First-principles data

chalcopyrite ZnSnP2, (101)-oriented surface, half a plane of P termination above Zn, from the bulk band edges
functional: DFT (r2SCAN)
ionization energy: 4.96 eV
measured: ZnSnP2 (I-42d): ionisation energy 5.2 eV

double perovskite Ca2MgWO6, (10-1)-oriented surface, O termination above O, from the bulk band edges
functional: DFT (r2SCAN)
ionization energy: 7.27 eV

AgFeV2O7 [P-1, No. 2], (010)-oriented surface, O termination above AgFeO2, O and O, from the bulk band edges
functional: hybrid DFT (HSE06)
ionization energy: 7.10 eV

MgSnF4 [P-1], (1-10) surface, ending in half a plane of Sn2F2 over F, from the bulk band edges
functional: hybrid DFT (HSE06)
ionization energy: 6.71 eV

BaAg2GeSeS3 [P1, No. 1], (11-1)-oriented surface, Ag termination above SeS, from the bulk band edges
functional: r2SCAN+rVV10
ionization energy: 4.65 eV

Sn3O4 [P2_1/c, No. 14], (100)-oriented surface, Sn termination above O, O, Sn and O, from the bulk band edges
functional: r2SCAN+rVV10
ionization energy: 5.28 eV

SrB2S4 [P2_1/c, No. 14], (010)-oriented surface, S termination above B, from the bulk band edges
functional: hybrid DFT (HSE06)
ionization energy: 6.15 eV

Sr2CdWO6 [P21/c], (001) surface, ending in 2 O over CdW, from the bulk band edges
functional: hybrid DFT (HSE06)
ionization energy: 7.20 eV

KGdW2O8 [C2/c, No. 15], (11-1)-oriented surface, O termination above K, from the bulk band edges
functional: DFT (r2SCAN)
ionization energy: 7.34 eV

CoC8O4F4·4H2O [P-1, No. 2], (1-10)-oriented surface, H termination above OH, half a plane of O, H and F, from the bulk band edges
functional: hybrid DFT (HSE06)
ionization energy: 6.92 eV

CaCuP2O7 [P2_1/c, No. 14], (001)-oriented surface, half a plane of O termination above P, O, O, half a plane of O and Cu, from the bulk band edges
functional: hybrid DFT (HSE06)
ionization energy: 11.34 eV

Sr3W2O9 [C2/c], (001) surface, ending in Sr over 3 O, from the bulk band edges
functional: hybrid DFT (HSE06)
ionization energy: 6.32 eV